DFT results

Sn$_{2}$SiGeO$_{8}$ (I$\bar{4}$m2) by r2SCAN-L -> mean electron mass 0.24 m_e
NiCuH$_{3}$ (Pm$\bar{3}$m), lattice parameters set to LiNiH$_{3}$ values by MS1 -> density of states within about 0.2 eV of the Fermi level 0.154 states/eV per atom, largest spin moment on one atom 0.000 μB
InRh$_{2}$Fe (P4/mmm), 12 GPa by PBEsol -> net moment 1.04 μB/atom
Cd$_{4}$HgSe$_{2}$Te$_{3}$ (R3m), lattice parameters set to HgZn$_{4}$Se$_{2}$Te$_{3}$ values by HISS -> calculated smallest direct gap 1.352 eV
ZnCa$_{2}$O$_{3}$ (Cc) by evGW0@r2SCAN -> calculated smallest direct gap 4.791 eV
Ta4Mo3 (P6/mmm) by r2SCAN (remark: without LO-TO splitting) -> top optical phonon 318 cm-1
Ag$_{2}$LaSrP$_{2}$ (P$\bar{3}$m1) by PET-OMAD-S (machine-learned potential) -> lowest optical phonon at the zone centre (negative if imaginary) 88.43 cm⁻¹
Cu$_{2}$CaSiS$_{4}$ (I$\bar{4}$2m), [100] axis strained uniaxially by +1.6% by r2SCAN -> lowest optical phonon at the zone centre (negative if imaginary) 68.38 cm⁻¹, mean electronic relative permittivity 6.173, long-wavelength refractive index (mean over directions) 2.485
Nb2Ru5Ir (Amm2) by PET-MAD-S 1.6 (machine-learned potential) -> volume 14.6 Å³/atom
Sr$_{3}$BaCs$_{4}$As$_{2}$Sb$_{2}$ (Fmm2) by r2SCAN -> density 3.974 g/cm³, mean distance to the nearest neighbour 3.386 Å, lattice constant a 11.30 Å, lattice constant b 11.37 Å, lattice constant c 17.24 Å, mean distance from Sr to its 4 nearest neighbours 3.253 Å
Mg2PtRhCu4 (I4/mmm) by PBEsol -> density of states within about 0.2 eV of the Fermi level 0.309 states/eV per atom
Sr2Ag (Pnnm), at 4 GPa by HSE06 -> calculated band gap 0.00 eV
Sr$_{2}$Sb$_{2}$O$_{2}$S$_{3}$ (C2/m) by evGW0@r2SCAN -> calculated smallest direct gap 2.106 eV; vs experiment: Sr2Sb2O2S3 (P21/c): band gap 2.44 eV (powder, diffuse reflectance)
CaRuZn2 (P4/mmm) by SOGGA11 -> elastic constant C13 47.89 GPa, elastic constant C33 101.0 GPa, elastic constant C44 47.57 GPa, Poisson's ratio (Hill average) 0.274
Pb$_{2}$Pt$_{2}$Al$_{4}$CaSr (Amm2) by rev-vdW-DF2 -> volume 23.0 Å³/atom
Pb$_{3}$SiGe$_{4}$ (R3m) by r2SCAN -> density of states within about 0.2 eV of the Fermi level 0.273 states/eV per atom
Zn$_{4}$Cs$_{4}$AsP$_{3}$ (Imm2) by HSE06 -> mean distance from As to its 3 nearest neighbours 2.448 Å
Sn8GeSi (I-4) by MACE-MPA-0 (machine-learned potential) -> shear modulus (Hill average) 13.09 GPa, Young's modulus (Hill average) 35.34 GPa, elastic constant C11 54.05 GPa, elastic constant C12 30.47 GPa, elastic constant C13 33.20 GPa, elastic constant C33 52.26 GPa
SnAl$_{2}$S (I$\bar{4}$2d) by LDA -> lowest optical phonon at the zone centre (negative if imaginary) 69.27 cm⁻¹
InGaTe2 (P3m1), +1.2% biaxial strain in the (0001) plane by TASK -> calculated band gap 0.90 eV
Ga$_{5}$P$_{4}$Sb (Imm2) by r2SCAN+D4 (remark: doubtful) -> mean electron mass 0.30 m_e
Cu₂CdPbSTe₃ (Cm), on the lattice of Cu2CdGeSTe3 by PBEsol -> density of states within about 0.2 eV of the Fermi level 0.160 states/eV per atom
orthorhombic Al₂BiSbO₈ (#65) by r2SCAN -> volume 10.7 Å³/atom
AgZr$_{4}$Hf (P4/mmm) by PET-OMAD-S (machine-learned potential) -> volume 21.2 Å³/atom